Simulation summary

compound  symmetry  case  theory  remark  result  experimental value
GeSi7C2  R3m, rhombohedral  at 6 GPa  HSE06  -  density of states within about 0.2 eV of the Fermi energy 0.060 states/eV per atom  -
MgCd2Te3  P3m1  -  PBEsol  -  E_form -0.53 eV per atom  -
BaSrCaSeO6  F-43m  -  PET-OMAD-S+D3(BJ) (machine-learned potential)  -  mean atomic volume 12.9 Å3/atom  -
Ti4In3  P6/mmm, hexagonal  -  PBEsol  -  bulk resistivity at room temperature 26.2 uOhm cm  -
CsRbLi2Te2  P4mm, tetragonal  -  SG4  -  E_form -1.01 eV per atom  -
Hf2Zr2CN3  P4mm, tetragonal  -  r2SCAN  -  mean atomic volume 12.1 Å3/atom  -
Mg2ZnO3  Cmcm, orthorhombic  -  HSE06  -  calculated E_g^dir 5.227 eV  -
InGa3AlSb5  R3m, rhombohedral  -  r2SCAN  -  mean atomic volume 30.2 Å3/atom  -
MgMnPt4Au2N2  I4/mmm  -  r2SCAN  not the ground state; without LO-TO splitting  ω_max(Γ) 610 cm-1  -
PbGe2Si7  R3m, rhombohedral  -  r2SCAN  -  density of states within about 0.2 eV of the Fermi energy 0.098 states/eV per atom  -
K2NaBi  P63/mmc, hexagonal  -1% biaxial strain in the (0001) plane  HSE06  -  mean atomic volume 39.2 Å3/atom  -
Na2SiS3  Cmc21, orthorhombic  on the lattice of Ag2SiS3  PBEsol  without LO-TO splitting  ω_max(Γ) 650 cm-1  -
La2YO3  P-3m1  -2.4% biaxial strain in the (0001) plane  GAM  -  density of states within about 0.2 eV of the Fermi energy 0.609 states/eV per atom; strain energy 12.25 meV atom⁻¹; average in-plane normal stress (+ tensile, − compressive) -4.380 GPa  -
Cd4S2SeTe  R3m  +1.5% uniaxial strain along [1-100]  PBEsol  -  strain energy 0.837 meV atom⁻¹; applied uniaxial stress (σ > 0 for tension) 0.667 GPa  -
Zn2CdHgS3Se  Pm  -  Stillinger-Weber (force field)  -  isotropic shear modulus μ (Hill approximation) 31.43 GPa; Hill Young's modulus E_H 82.11 GPa; maximum zone-centre vibrational frequency of the computational cell 436.7 cm-1; energy relative to the composition-weighted average of Cd3HgS3Se and Zn3HgS3Se in their Pm forms 2.346 meV atom⁻¹; isotropic Poisson ratio (VRH) 0.306; longitudinal sound velocity v_l (polycrystalline) 4.500 km/s  -
AgAl2AsSe2  I-4m2, tetragonal  -  PBEsol  -  mean atomic volume 23.7 Å3/atom  -
Pt3Ge2  Cmcm, orthorhombic  -  HSE06  -  calculated bandgap 0.00 eV  -
Cs2PbBr4  C2/m, monoclinic  -1% biaxial strain in the (010) plane  r²SCAN+rVV10  -  mean atomic volume 38.4 Å3/atom  -
NbTa3Si2  Fmm2  -  BEEF-vdW  -  mean atomic volume 16.3 Å3/atom  -
anatase-type tin dioxide  I41/amd, tetragonal  -  HSE06  -  calculated E_g^dir 3.808 eV  SnO2 (rutile, P42/mnm): band gap 3.7 eV
InAlBP3  P3m1, trigonal  on the lattice of InAlBAs3  PBEsol  without LO-TO splitting  ω_max(Γ) 635 cm-1  -
Sb2STeSe  P2/m  -  HSE06  -  calculated E_g^dir 0.236 eV  -
cubic double perovskite Ba2BiTaO6  -  -  HSE06  -  calculated bandgap 3.66 eV  Ba2BiTaO6 (R-3): band gap 3.2 eV (film, 40 nm, optical absorption)
Cu2VTeS3  Cm, monoclinic  +1.5% biaxial strain in the (001) plane, other dimensions held  revTPSS  -  calculated bandgap 0.00 eV  -